When Ba1 Ra1 Se2 (#123) (m/n superlattice, m = 1, n = 1) is calculated with PBEsol, the K_0 is 39 GPa.
When Al2 Mg2 O5 (#46) is calculated with r2SCAN, the density is 3.485 g/cc, the average distance from each atom to its closest neighbor is 1.833 Å, the unit-cell edge length a is 13.15 Å, the b is 5.154 Å, the lattice constant c is 5.132 Å and the mean Mg-site bond distance (CN = 7) is 2.254 Å.
We ran LDA on Fe1 Mn2 Nb3 (#123) and found that its near-Fermi-level density of states (DOS, window half-width ≈ 0.2 eV) is 0.700 states/eV per atom, its spin polarization P close to the Fermi level is 40.23 % and its highest spin magnetic moment among all atomic sites is 0.782 Bohr magnetons.
We ran r2SCAN+SOC on La2PtAl3 (R-3m) (at 1 GPa) and found that its calculated E_gap is 0.00 eV.
When In1 Ni2 Ti1 (#225) is calculated with r2SCAN, the lowest zone-centre optic mode frequency (negative when imaginary) is 119.9 cm⁻¹.
We ran HSE06 on Cu3Au-type HfPt3 and found that its atomic volume is 16.0 A^3/atom. Experiment gives HfPt3 (P63/mmc) a volume of 15.83 Å³/atom (diffraction).
We ran HSE06 on O1 Se1 Ti2 (#189) (remark: doubtful: the cell and its end members may not have kept one structure) and found that its excess enthalpy over a mechanical mixture of P-6m2 TiO and P-6m2 TiSe is 493.7 meV per atom.
When SnS2 (R-3m) is calculated with rVV10, the ΔH_f is -0.50 eV atom⁻¹. Experimentally, SnS2 (P-3m1) has a formation enthalpy of -154 kJ/mol (298 K).